Simulation summary

According to r2SCAN+D3(BJ), Sb_S in monoclinic SO3 in P21/c (x_Sb = 25%) (remark: doubtful) has a theoretical maximum gap around the Fermi energy of 1.835 eV.
At the TM level, V_Na^0 (site 3 of 4) in monoclinic MgNa4Si2Se6 in C2 (supercell of 26 atoms) shows a theoretical maximum gap around the Fermi energy of 2.968 eV and a theoretical HOMO-LUMO gap of 0.000 eV. Measurements on undoped MgNa4Si2Se6 (C2) find a band gap of 2.85 eV (UV-vis-NIR diffuse reflectance).
According to HSE06 hybrid DFT, Si_Ga (site 5 of 5) in monoclinic Al3Ga5P2As6 in Pm (sublattice concentration 1/10) has a theoretical maximum gap around the Fermi energy of 1.208 eV and a theoretical HOMO-LUMO gap of 0.000 eV.
At the HISS level, Bi_Se (site 2 of 2) in triclinic Sc2BaSe4O12 in P-1 (sublattice concentration 1/8) shows a theoretical maximum gap around the Fermi energy of 4.616 eV, a theoretical HOMO-LUMO gap of 1.719 eV, a net μ_spin per cell of 1 μ_B and a maximum atom-resolved spin moment of 0.422 μ_B.